Calculated properties

DFT (PBE) run on HfWN2 [P-6m2] (remark: without LO-TO splitting) finished: ω_max(Γ) = 574 cm-1
EAM (force field) run on tetrataenite (NiFe) finished: V/N = 11 A^3/atom [experimental value: volume = 11.49 Å³/atom (diffraction)]
BLYP run on Cu3Ru [Pm-3m] finished: N(E) within ~0.4 eV of EF = 0.960 states/eV per atom
DFT (PBEsol) run on ordered W0.5Mo0.5N [P63/mmc], antimony substituting for tungsten (Sb_W), substituted fraction x = 1/8 finished: N(E) within ~0.4 eV of EF = 0.409 states/eV per atom
DFT (PBEsol) run on hcp Cu, with -1.2% equibiaxial strain applied parallel to (0001) finished: lattice constant a = 2.501 Å, cell parameter along the c axis = 4.169 Å
MACE-MPA-0 (machine-learned potential) run on CuAg3O2 [Ibam] finished: V/N = 15 A^3/atom
PET-OMat-S (machine-learned potential) run on ordered Mg3Sb1.5As0.5 [R-3m] finished: V/N = 28 A^3/atom
HSE06@PBE run on (100)-oriented tetragonal GeO2 surface, film 20.1 angstroms in thickness finished: theoretical energy gap = 3.2 eV [experimental value: bulk GeO2 (rutile, P42/mnm): band gap = 4.68 eV]